| compound | space group | case | functional | remark | result | observed |
|---|---|---|---|---|---|---|
| LaNiGa3 | I4mm, no. 107 | - | SOGGA | without LO-TO splitting | highest-frequency Γ mode without LO–TO splitting 256 cm-1 | - |
| PbMg4S3Se2 | C2/m, no. 12 | - | HISS+SOC | - | theoretical direct band gap 2.890 eV | - |
| Ga3Al3P4Sb2 | Pmm2, no. 25 | - | PBEsol | doubtful | average electronic part of the relative permittivity 11.29; average κL at room temperature 18.83 W m⁻¹ K⁻¹; average κL at room temperature (isotopically pure) 19.16 W m⁻¹ K⁻¹; long-wavelength index of refraction (isotropic average) 3.360 | - |
| Zn4SSe3 | Cm | -1% biaxial strain in the (001) plane | PET-OMAD-S (machine-learned potential) | - | energy relative to the unstrained structure 1.322 meV atom⁻¹; average of the two in-plane principal stresses (tension taken as positive) -0.999 GPa | - |
| fluorite-type cobalt disilicide | Fm-3m, no. 225 | -1% uniaxial strain along [111] | PBEsol | - | intrinsic resistivity at 300 K 9.0 μΩ cm | unstrained CoSi2 (Fm-3m): resistivity = 15 μΩ cm (single crystal, 298 K, high residual resistivity from defects) |
| titanium dioxide | Pa-3, no. 205 | on the lattice of GeO2 | DD-RSH-CAM | - | theoretical bandgap energy 3.77 eV | unstrained TiO2 (anatase, I41/amd): band gap = 3.2 eV (bulk value) |
| GeSe2O6 | P21/c, no. 14 | - | DSH | - | theoretical bandgap energy 7.64 eV | band gap = 5.27 eV (powder, optical diffuse reflectance) |
| D1a TiCu4 | - | - | mBEEF | doubtful: it includes the strain energy of another functional's geometry | ΔEf -0.11 eV per atom | TiCu4 (Pnma): formation enthalpy = -27.65 kJ/mol (calorimetry) |
| Ba2TaSnO6 | Fm-3m, no. 225 | - | HSE06 | without LO-TO splitting | highest-frequency Γ mode without LO–TO splitting 773 cm-1 | - |
| TaMnIrAl | F-43m | +1.5% uniaxial strain along [111] | LDA | - | softest optical mode frequency at q = 0 (negative if unstable) 167.8 cm-1 | - |
| GaRhF6 | R-3, no. 148 | - | r²SCAN+SOC | - | electron band mass 2.66 m_0 | - |
| Ca2Ti2SnSiO10 | C2, no. 5 | +2.25% biaxial strain in the (010) plane, other dimensions held | HSE06 | - | mean NN distance 1.881 Å; shortest Sn nearest-neighbour distance 1.924 Å; longest Sn–X distance (X = first-shell neighbor) 1.931 Å | - |